At the r²SCAN+rVV10 level, CaNaI3 (Pnma, orthorhombic) shows an electron effective mass of 0.80 m_e.

At the r²SCAN+rVV10 level, NbBi2SbO8 (C2, monoclinic) shows a net magnetization of 0.0 μB/atom.

According to r²SCAN+rVV10, BeCsI3 (Immm, orthorhombic) has a mean atomic volume of 40 Å^3/atom.

At the DFT (r2SCAN) level, HfCaH4 (R-3m, rhombohedral) shows a net magnetization of 0.0 μB/atom.

According to DFT (r2SCAN), AgO (P4/mbm) has a mean atomic volume of 14 Å^3/atom. In the lab, AgO (C2/c) shows a volume of 13.31 Å³/atom (diffraction).

At the linear response in PBEsol level, SrHg2 (Imma) shows an electron-phonon coupling constant of 0.53.

According to r²SCAN+rVV10, Bi2O2ClF (P2_1/m, monoclinic) has a formation enthalpy of -1.7 eV/atom.

At the r²SCAN+D4 level, NOF3 (Cc) shows a density of 2.20 g/cm³ and an energy above the convex hull of competing phases of -129 meV/atom.